With GFN1-xTB (tight binding), we obtain for the neutral C interstitial in Nb₅S₂ [P1̄] (supercell size: 28 atoms) (remark: doubtful: it relaxed to a cell whose proportions differ from the given one's by over 8%) an electronic density of states near the Fermi level (within about 0.4 eV) of 2.052 states/eV per atom.

Calculations on a Si-for-Ge substitution in La₁₀Ge₃As₃ [P6̄2m] (on 1 of 6 sublattice sites) with r²SCAN yield an electronic density of states near the Fermi level (within about 0.4 eV) of 0.925 states/eV per atom.

With PBEsol, we obtain for a Si-for-Ge substitution (8-fold site) in Ca₅Ge₃O [Fmmm] (on 1 of 12 sublattice sites) an electronic density of states near the Fermi level (within about 0.4 eV) of 0.549 states/eV per atom.

With HSE06, we obtain for a neutral missing Zn atom (site 1 of 3) in Zn₃Ba₄Ge [Pmm2] (supercell size: 32 atoms) an electronic density of states near the Fermi level (within about 0.4 eV) of 0.775 states/eV per atom.

Calculations on La substituting for Sr (site 2 of 2) in Sr3NbAl2O9 [P-3m1] (16.7% La) with HSE06 yield an electronic density of states near the Fermi level (within about 0.4 eV) of 0.244 states/eV per atom.

Calculations on a neutral Hf-on-Ni antisite in HfPt2NiSi4 [Pm] (32-atom cell) with LDA yield an electronic density of states near the Fermi level (within about 0.4 eV) of 0.402 states/eV per atom.

With r²SCAN, we obtain for PdV₂ [Fd3̄m] an electronic density of states near the Fermi level (within about 0.4 eV) of 0.902 states/eV per atom.

Calculations on a La-for-Y substitution in ZnPd₄Sc₂Y [R3̄m] (on 1 of 4 sublattice sites) with PBEsol yield an electronic density of states near the Fermi level (within about 0.4 eV) of 0.621 states/eV per atom.

Calculations on Al substituting for Co (site 3 of 4) in Fe6Co4PtNi [P4mm] (12.5% Al) with r²SCAN-L yield an electronic density of states near the Fermi level (within about 0.4 eV) of 0.814 states/eV per atom, a spin polarization around the Fermi energy of -63.85 %, a net spin magnetisation per cell of 47.98 μ_B and a maximum local spin moment of 3.011 μ_B.

With r²SCAN+D3(BJ)-ATM, we obtain for a neutral missing La atom in Al₂LaBaO₆ [Fm3̄m] (supercell size: 40 atoms) an electronic density of states near the Fermi level (within about 0.4 eV) of 0.743 states/eV per atom.

With HSE06, we obtain for a neutral missing Nb atom in VNb₂O₆ [P4₂/mnm] (supercell size: 36 atoms) (remark: not the ground state) an electronic density of states near the Fermi level (within about 0.4 eV) of 0.015 states/eV per atom, a net spin magnetisation per cell of 7 μ_B and a maximum local spin moment of 1.645 μ_B.

With r²SCAN, we obtain for a vanadium-for-Hf substitution in Al₂CuHf [P4/mmm] (on 1 of 8 sublattice sites) an electronic density of states near the Fermi level (within about 0.4 eV) of 0.363 states/eV per atom.

Calculations on B2 RhAl [Pm-3m] with WC yield an electronic density of states near the Fermi level (within about 0.4 eV) of 0.341 states/eV per atom.

With optB88-vdW, we obtain for an Au-for-Co substitution in NiCoTaSi₃ [R3m] (on 1 of 4 sublattice sites) (remark: doubtful: the average over energy may be far from the value at the Fermi level itself, and can even change the other way) an electronic density of states near the Fermi level (within about 0.4 eV) of 0.352 states/eV per atom.

With HSEsol, we obtain for Pt₈Ba₂As [Cm] an electronic density of states near the Fermi level (within about 0.4 eV) of 0.371 states/eV per atom.

Calculations on a Cl-for-F substitution (2-fold site) in AgPdF₄ [C2/c] (on 1 of 16 sublattice sites) with LDA yield an electronic density of states near the Fermi level (within about 0.4 eV) of 0.520 states/eV per atom.

With BEEF-vdW, we obtain for a neutral missing Cu atom (site 1 of 4) in SnIn₃Cu₈ [Cm] (supercell size: 36 atoms) an electronic density of states near the Fermi level (within about 0.4 eV) of 0.259 states/eV per atom.

With r²SCAN, we obtain for a neutral missing La atom (17-fold site) in Zn₄PtRhLa₂ [Amm2] (supercell size: 32 atoms) an electronic density of states near the Fermi level (within about 0.4 eV) of 0.476 states/eV per atom.

With r²SCAN, we obtain for an As-for-Sb substitution in Au₃Sb₂ [R3̄m] (on 1 of 14 sublattice sites) an electronic density of states near the Fermi level (within about 0.4 eV) of 0.425 states/eV per atom.

With PBEsol, we obtain for a Gd-for-Zr substitution in rock salt zirconium monocarbide (on 1 of 16 sublattice sites) an electronic density of states near the Fermi level (within about 0.4 eV) of 0.175 states/eV per atom, a spin polarization around the Fermi energy of -0.23 %, a net spin magnetisation per cell of 6.93 μ_B and a maximum local spin moment of 6.834 μ_B.

Calculations on an As-for-Ge substitution in a sheet of GeSbTe₃ (14.3% As doping) with AM05 yield an electronic density of states near the Fermi level (within about 0.4 eV) of 0.523 states/eV per atom.

With r²SCAN, we obtain for D019 Fe3Ge [P63/mmc] an electronic density of states near the Fermi level (within about 0.4 eV) of 0.570 states/eV per atom, a spin polarization around the Fermi energy of -26.10 % and a maximum local spin moment of 2.667 μ_B. As measured, it has an ordered moment of 2 μB (hexagonal kagome, Mn3Sn type, for Fe).

Calculations on a Ge-for-Al substitution in aluminium diboride (AlB₂) [P6/mmm] (on 1 of 8 sublattice sites) with HSEsol yield an electronic density of states near the Fermi level (within about 0.4 eV) of 0.105 states/eV per atom.

Calculations on a neutral Ca vacancy (12-fold site) in Ca4Ir [Pm-3m] (40-atom cell) with r²SCAN+SOC yield an electronic density of states near the Fermi level (within about 0.4 eV) of 0.604 states/eV per atom.

Calculations on a neutral missing Sb atom in ordered In₀.₂₅Ga₀.₂₅Al₀.₅Sb [P4̄2m] (supercell size: 32 atoms) with r²SCAN yield an electronic density of states near the Fermi level (within about 0.4 eV) of 0.367 states/eV per atom.

Calculations on an Al-for-Ni substitution in Ni₂TiHf₂ [C2/m] (on 1 of 14 sublattice sites) with GAM yield an electronic density of states near the Fermi level (within about 0.4 eV) of 1.139 states/eV per atom.

Calculations on a Cu-for-Pt substitution (next to 4 Ge, 3 Pd and 3 Pt) in NiPt₂PdGe₂ [P3m1] (on 1 of 12 sublattice sites) with PBEsol yield an electronic density of states near the Fermi level (within about 0.4 eV) of 0.369 states/eV per atom.

Calculations on Pt substituting for Au (6-fold site) in Au7ZnIn2Sb2 [Fmmm] (1 in 14) with optB88-vdW yield an electronic density of states near the Fermi level (within about 0.4 eV) of 0.366 states/eV per atom.

With LDA, we obtain for CuAu₂ [P6̄2m] an electronic density of states near the Fermi level (within about 0.4 eV) of 0.301 states/eV per atom.

Calculations on HfZrNbN3 [P-6m2] with HSE06 yield an electronic density of states near the Fermi level (within about 0.4 eV) of 0.155 states/eV per atom.

With HLE17, we obtain for Au₅Ca₄Si₃ [Cm] an electronic density of states near the Fermi level (within about 0.4 eV) of 0.311 states/eV per atom.

Calculations on a C-for-B substitution in NiFeB [Pnma] (on 1 of 8 sublattice sites) with r²SCAN yield an electronic density of states near the Fermi level (within about 0.4 eV) of 0.422 states/eV per atom, a spin polarization around the Fermi energy of -50.56 %, a net spin magnetisation per cell of 22.02 μ_B and a maximum local spin moment of 2.714 μ_B.